Simulation summary

Within DFT (PBEsol), Cd6MgZnS6Se2 in Fmm2, no. 42 (+1.2% isotropic strain within the (010) plane) is found to have a computed smallest direct gap of 0.961 eV. Within hybrid DFT (HSE06), Cd5ZnS4Te2 in P3m1, no. 156 is found to have a computed smallest direct gap of 0.758 eV and a hole mass (harmonic mean over directions) of 0.328 m_e. Within DD-r2SCANH, Mg6GeO8 in Fm-3m, no. 225 (+0.8% isotropic strain within the (001) plane) is found to have a computed smallest direct gap of 7.932 eV. Within DFT (PBEsol), Cd2Be3Se5 in I-4m2, no. 119 is found to have a computed smallest direct gap of 1.702 eV. TiNBr in R-3m (+1.5% biaxial strain in the (0001) plane, other dimensions held) was studied in HSE12, where its computed smallest direct gap equals 2.762 eV. C4H12F4O2Se2Sn2 in P-1 (at 0.5 GPa) was studied in PBEsol+D3(BJ), where its computed smallest direct gap equals 3.858 eV. HgAl2Po4 in I-4, no. 82 (+2% isotropic strain within the (001) plane) was studied in DFT (PBEsol), where its computed smallest direct gap equals 0.210 eV. Within DFT (PBEsol), AlInPSb in Pm, no. 6 (fixed AlGaPSb cell) is found to have a computed smallest direct gap of 0.167 eV. cyclohexasulfur (S) was studied in DD-r2SCANH, where its computed smallest direct gap equals 4.212 eV. Within SOGGA11-X, RuCu2O2F4 in C2/m, no. 12 is found to have a computed smallest direct gap of 3.157 eV and a median energy of the optical transitions of 3.905 eV. Within hybrid DFT (HSE06), ZnGa2GeN4 in I-42m, no. 121 is found to have a computed smallest direct gap of 3.041 eV. When ZnGa2GeN4 (alloy, P63mc) is measured, the band gap is 3.02 eV. tetradymite-type Bi2Se2Te (uniaxial strain ∥ [0001]: +3.6%) was studied in HSE06+D3, where its computed smallest direct gap equals 1.586 eV, its median energy of the optical transitions equals 3.097 eV, its energy relative to the unstrained cell equals 2.434 meV/atom and its uniaxial stress, positive in tension equals 0.601 GPa. In the lab, unstrained Bi2Se2Te (alloy, R-3m) shows a band gap of 0.25 eV (ARPES at 10-80 K).